DFT results

FeMn2Te3 (space group R32, No. 155); PBEsol; net magnetization 1.63 μ_B/atom
CrCuO2 (space group R-3m, No. 166); r²SCAN (remark: not the ground state); net magnetization 0.75 μ_B/atom
cubic ScN; optB88-vdW; cell volume per atom 11.4 Å^3/atom; vs measured: volume = 10.94 Å³/atom (diffraction)
InAl3P2As2 (space group R3m), -2.25% biaxial strain in the (0001) plane; PBEsol; (0001) out-of-plane strain 1.311 %
ZrMnAuIn (space group P4mm); PBEsol; net magnetization 0.72 μ_B/atom
WMoO6 (space group Amm2), at 4.5 GPa; vdW-DF2 (remark: doubtful); harmonic mean of the directional hole effective masses 1.757 mₑ
SnO, ultrathin sheet, in-plane uniaxial ε = +1%, ⊥ shortest lattice translation; PBEsol; a-axis lattice constant 3.343 angstrom; mean nearest-neighbour distance 2.130 angstrom; separation of the outermost nuclei along the surface normal 2.670 angstrom; d_min(Sn–first shell) 2.130 angstrom; longest Sn–X distance (X = first-shell neighbor) 2.162 angstrom; in-plane strain perpendicular to the loading direction -0.148 %
CrAsS4, sheet, +1.5% biaxial strain in its plane; MACE-MPA-0 (machine-learned potential) (remark: not the ground state); energy difference ΔE with respect to the unstrained lattice 3.267 meV per atom; average in-plane stress (tensile positive) 0.978 N/m
AuPt (space group P-6m2, No. 187); r²SCAN; compression modulus 207 GPa
Co3Ag (space group Pmmm), -1.5% biaxial strain in the (001) plane; PBEsol; net magnetization 1.24 μ_B/atom
Nb3TaN4 (space group Pmm2, No. 25); PBE (remark: doubtful); direction-averaged optical dielectric constant 24.00; directionally averaged long-wavelength refractive index 4.899
B2 NiAl (space group Pm-3m); PBEsol; density of states N(E) averaged over approximately E_F ± 0.2 eV 0.414 states/eV per atom; ⟨v_F⟩ 7.348 10⁵ m/s; energy per atom referenced to the CuPt-type structure -256.3 meV per atom